wurtzite indium phosphide (No. 186) by GLLB-SC => calculated minimum direct energy gap 1.450 eV [experimental value: InP (P63mc): band gap = 1.42 eV (nanostructure, 300 K, photoluminescence)]
ScZrCu2 (P4/mmm), neutral Sc-on-Cu antisite, 32-atom cell by DFT-PBEsol => mean radial displacement of the defect's first coordination shell (positive outward) 0.016 Å, max. displacement of host atoms 0.146 Å
TiMoN2 (P-3m1), (10-10) surface, 9.9 Å film by DFT-PBEsol => calculated band gap 0.0 eV
PdZrWS<sub>6</sub> (No. 8), two-dimensional crystal, N = 2 layers by WC (remark: doubtful) => work function φ 6.0 eV
PtNiGe2 (Pmc21), (010) surface, 17.9 Å film by DFT-PBEsol => nearest-neighbor distance averaged over all atoms 2.391 Å, film thickness measured between the outermost atomic centers 16.43 Å, shortest interatomic distance 2.356 Å
In<sub>3</sub>Ga<sub>3</sub>As<sub>5</sub>Sb (No. 6) by DFT (LDA) (remark: doubtful: it includes the strain energy of another functional's geometry) => E<sub>form</sub> -0.2 eV atom⁻¹
aluminum phosphate (No. 4) by DFT-PBE => E<sub>form</sub> -2.6 eV atom⁻¹ [experimental value: AlPO4 (phase not stated): formation enthalpy = -1733 kJ/mol (298 K)]
GaAlO3 (R-3), (10-11) surface, 4.0 Å film by GLLB-SC => calculated band gap 5.6 eV [experimental value: GaAlO3 (alloy, R-3c): band gap = 6.45 eV (film, XPS energy-loss onset)]
GaAl<sub>2</sub> (No. 139), (001) surface, 17.6 Å thick film by PBE+D2 (remark: doubtful: it includes the strain energy of another functional's geometry) => γ<sub>surf</sub> 1.2 J m-2
RuNiGe<sub>2</sub> (No. 4), (100) surface, 4.8 Å thick film by DFT-PBE => electronic DOS in a window of about ±0.2 eV centered on the Fermi energy 0.456 states/eV per atom
Ni<sub>2</sub>Zn<sub>2</sub>SbAs (No. 99), neutral vacant Sb site, supercell size: 24 atoms, reference: pure elements by MACE-MPA-0 (machine-learned potential) => defect formation energy 1.4 eV
La<sub>3</sub>Ce (No. 221) by DFT-PBEsol => mean atomic volume 31 Å³/atom
hafnium titanate, film, in (100) orientation,, roughly 12 angstroms thick, using the ordered phase's crystallographic axes, outermost oxygen atoms replaced by tellurium by HSEsol => calculated minimum direct energy gap 1.248 eV
TlIn<sub>3</sub>S<sub>4</sub> (No. 121) by mBJ => m<sub>e</sub>* 0.46 m_0
Ti<sub>2</sub>HgSn (No. 47), (110) surface, 9.7 Å thick film by revPBE => work function φ 4.1 eV
LiFeP (No. 129) by DFT (LDA) (remark: doubtful) => electronic DOS in a window of about ±0.4 eV centered on the Fermi energy 0.479 states/eV per atom
CdMgSSe (No. 160), (11-20) surface, 4.2 Å thick film by HSE06@PBE => ionisation energy 6.9 eV
Ge<sub>4</sub>Si<sub>3</sub>C (No. 160) by DFT-PBEsol => unit-cell parameter a 3.776 Å, length of lattice vector c 37.05 Å
Ge4STeSe2, sheet by DFT-PBEsol => alloy formation energy referenced to the corresponding Ge<sub>4</sub>SSe<sub>3</sub> and Ge<sub>4</sub>STe<sub>3</sub> sheets 12.64 meV atom⁻¹
Li<sub>4</sub>Pt<sub>4</sub>ZnGa<sub>7</sub> (No. 227), large pair separation by SevenNet-0 (machine-learned potential) => E(pair) − E(isolated defects) 0.035 eV
MgCd<sub>2</sub>ZnS<sub>4</sub> (No. 156), (11-20) surface, 6.0 Å thick film by DFT-PBEsol => calculated minimum direct energy gap 2.360 eV
CuGaS2 (P3m1) by DFT-PBEsol (remark: without LO-TO splitting) => highest-frequency Γ mode without LO–TO splitting 384 cm^-1 [experimental value: CuGaS2 (chalcopyrite, I-42d): highest zone-centre phonon = 372 cm⁻¹ (Raman spectroscopy)]
2H-WSSe (P63mc) by PBE+D3(BJ) => harmonic average of the effective mass of holes over crystal directions 0.714 m_0
Hf2CoCuGe2 (R3m) by DFT-PBE (remark: doubtful) => harmonic average of the effective mass of holes over crystal directions 1.018 m_0
CoAl<sub>6</sub> (No. 139) by optB88-vdW => calculated band gap 0.0 eV
iron palladium (No. 166), (11-20) surface, 8.1 Å thick film by DFT-PBEsol => electronic DOS in a window of about ±0.2 eV centered on the Fermi energy 0.887 states/eV per atom, spin polarisation in the vicinity of the Fermi level -67.60 %, largest atomic spin magnetic moment 3.164 Bohr magnetons
gold(III) oxide (No. 43), (010) surface, 9.6 Å thick film by HSE06@PBE => electron affinity (EA) 6.2 eV
yttrium orthoaluminate (No. 155), neutral Y self-interstitial, 40-atom simulation cell by rVV10 => M<sub>tot</sub> per cell 1 Bohr magnetons, largest atomic spin magnetic moment 0.350 Bohr magnetons
SnGe<sub>3</sub>Se<sub>4</sub> (No. 11) by DFT-HSE06 => calculated band gap 0.9 eV
SnPb<sub>2</sub>S<sub>3</sub> (No. 139), (110) surface, 11.9 Å thick film by HSE06@PBE => electron affinity (EA) 3.0 eV
4H-silver (No. 194) by SCC-DFTB (tight binding) => electronic DOS in a window of about ±0.4 eV centered on the Fermi energy 0.327 states/eV per atom
SnGeSiN<sub>4</sub> (No. 6), Ga dopant on a Sn site (site 1 of 2), 1-in-4 replacement by PBEsol+D3(BJ) (remark: doubtful: it includes the strain energy of another functional's geometry) => energy of substitution 0.0 eV